First-principles data

Q: What does AM05 give for Sn2P2Se6 (P21/c, monoclinic)?
A: The formation energy is -0.3 eV per atom.

Q: What does r²SCANh give for Nd3Ni13B2 (P6/mmm, hexagonal)?
A: The formation energy is -0.3 eV per atom.

In experiments on Tl6SI4 (P4/mnc), the formation enthalpy is -595 kJ/mol (at 298 K, by electromotive force measurements).
Task: estimate the DFT-LDA result for Tl6SI4 (P4/mnc, tetragonal).
Answer: formation energy -0.5 eV per atom

Q: What does LAK give for zinc-blende AlP (F-43m)?
A: The elastic constant C33 is 143 GPa, the elastic constant C44 is 72.3 GPa and the elastic constant C66 is 72.3 GPa.

In the lab, LiF (Fm-3m) shows a = 4.02 Å (X-ray diffraction).
Task: estimate the DFT-LDA result for LiF (Fm-3m).
Answer: lattice constant a 3.909 Å

Task: estimate the revTPSS result for η-TiNi3 (P63/mmc, hexagonal).
Answer: isotropic shear modulus 115 GPa, isotropic Young's modulus 295 GPa, isotropic Poisson's ratio 0.280, elastic constant C11 388 GPa, elastic constant C12 152 GPa and elastic constant C13 126 GPa

Measurements on NbFe2 (P63/mmc) find a = 4.843, c = 7.9 Å (300 K, powder XRD).
Task: estimate the GGA-PBEsol result for C14 Laves phase NbFe2 (P63/mmc, hexagonal).
Answer: lattice constant a 4.705 Å and lattice constant c 7.740 Å

Task: estimate the HSE result for CdCl2-type CoCl2 (R-3m) (on the r2SCAN structure) (remark: on the structure from r²SCAN).
Answer: electronic permittivity 3.27

Measurements on Dy4GaSbS9 (Aea2) find a band gap of 2.58 eV (orthorhombic).
Task: estimate the CAM-B3LYP result for Dy4GaSbS9 (Aea2, orthorhombic) (at the r2SCAN geometry) (remark: 4f levels left out).
Answer: computed least direct gap 5.96 eV

In experiments on Ba(N3)2 (P21/m), the formation enthalpy is -22 kJ/mol.
Task: estimate the GGA-PBE result for Ba(N3)2 (P21/m, monoclinic).
Answer: formation energy -0.2 eV per atom

Measurements on HgIn2Se4 (I-4) find a = 5.764, c = 11.8 Å (defect chalcopyrite, 298 K).
Task: estimate the optB86b-vdW result for HgIn2Se4 (I-4).
Answer: lattice constant a 5.891 Å and lattice constant c 11.638 Å

As measured, BiMnO3 (C2/c) has a = 9.541, b = 5.613, c = 9.863 Å (polycrystal, 300 K, neutron powder diffraction, on the paper's own axes).
Q: What does vdW-DF2 give for BiMnO3 (C2/c)?
A: The lattice constant a is 9.846 Å, the lattice constant b is 5.748 Å, the lattice constant c is 10.100 Å and the cell angle β is 110.54 degrees.